Computed values

1. Ta2NbAl9 (Fmmm): PET-OMat-S (machine-learned potential) arithmetic mean of the Voigt and Reuss shear moduli 90.80 GPa, Young's modulus (Voigt–Reuss–Hill average) 220.3 GPa, Poisson's ratio (Hill) 0.213, longitudinal acoustic velocity (polycrystalline average) 6.426 km s⁻¹, transverse acoustic velocity vT in polycrystalline form 3.880 km s⁻¹, Debye temperature derived from elastic moduli 506.8 K
2. yttrium cobalt aluminum silicide (YCo3AlSi) (P6_3/mmc, no. 194): PBE ΔHf -0.55 eV/atom
3. scandium yttrium gallium nitride (Sc2YGa2N5) (R3m, no. 160): LAK (remark: doubtful: it includes the strain energy of another functional's geometry) ΔHf -1.20 eV/atom
4. SrFCl (P4/nmm): LDA volume 18.4 Å³/atom; vs expt.: volume = 19.74 Å³/atom (diffraction)
5. scandium indium gallium oxide (Sc2InGaO6) (P-3m1, no. 164), uniaxial ε_[0001] = +1.5%, ε⊥ = 0: PBE average nearest-neighbor distance 2.099 Å, min. In–1NN distance 2.250 Å, longest In–neighbour distance in the first coordination sphere 2.250 Å
6. ordered In0.5Al0.5N (R-3m, no. 166): PET-MAD-S 1.6+D3(BJ) (machine-learned potential) ΔHf -0.64 eV/atom
7. rubidium gallium vanadium fluoride (Rb4GaVF12) (P-3m1, no. 164): PBEsol arithmetic mean of the Voigt and Reuss shear moduli 5.58 GPa, Young's modulus (Voigt–Reuss–Hill average) 14.75 GPa, c11 40.32 GPa, c12 13.52 GPa, c13 6.02 GPa, c33 13.47 GPa
8. intermetallic PtSn4 (Ccce, no. 68): LDA volume 22.9 Å³/atom; vs expt.: volume = 23.39 Å³/atom (diffraction)
9. K2CuAs (Cmcm), at 4.5 GPa: optB88-vdW me* 0.37 m_e
10. tin tungsten sulfide (SnWS5) (C2, no. 5), applied [010]–[100] shear of +4.5%: PBEsol (remark: doubtful: the cells may differ in a second way, such as a distortion that only some of them made, so their differences needn't come from the stated change) harmonic average of the effective mass of holes over crystal directions 0.914 m_e, strain energy -0.958 meV atom⁻¹, stress in shear -0.013 GPa
11. CSi3 (P3m1, no. 156), uniaxial [0001] strain of +0.5%: GFN1-xTB (tight binding) mean density of states in a window of roughly ±0.2 eV centred on EF 0.052 states/eV per atom, strain energy 0.375 meV atom⁻¹, σ_uniaxial (tensile > 0) 1.201 GPa
12. HfCdZnGeO6 (R3, no. 146), under biaxial strain of +2.25% in the (0001) plane: PBE lattice constant a 5.464 Å, length of lattice vector c 13.54 Å, volumetric mass density 7.471 g cm⁻³, average nearest-neighbor distance 2.007 Å, min. O–1NN distance 1.942 Å, longest O–neighbour distance in the first coordination sphere 2.209 Å
13. palladium cobalt silicide (PdCo7Si4) (Pmm2, no. 25): PBEsol ΔHf -0.44 eV/atom
14. Zr2GeSiO8 (I-4, no. 82), uniaxial [100] strain of -1.6%: PET-OMat-S (machine-learned potential) strain energy 2.330 meV atom⁻¹, σ_uniaxial (tensile > 0) -4.415 GPa
15. NiPt (R-3m): PBE volume 13.6 Å³/atom
16. ZrHf2SiS8 (Pmm2, no. 25), at 4.5 GPa: PBEsol lattice constant a 4.831 Å, lattice constant b 7.102 Å, length of lattice vector c 6.836 Å, volumetric mass density 5.188 g cm⁻³, average nearest-neighbor distance 2.343 Å, average Si-site bond length (8 nearest neighbors) 2.637 Å